First-principles data

Formula  Symmetry  Case  measured  Method  Remark  ω$_{max}$(Γ) [1/cm]
ordered In$_{0.4}$Ga$_{0.6}$As  R3m  lattice fixed to that of In$_{2}$Ga$_{3}$P$_{5}$  unstrained In0.4Ga0.6As (alloy, F-43m): highest zone-centre phonon 260 cm⁻¹ (far-infrared reflectivity)  PET-OMat-S (machine-learned potential)  without LO-TO splitting  287
Zr3Ni3Sb4  I-43d  at 2.5 GPa  -  DFT (PBEsol)  without LO-TO splitting  289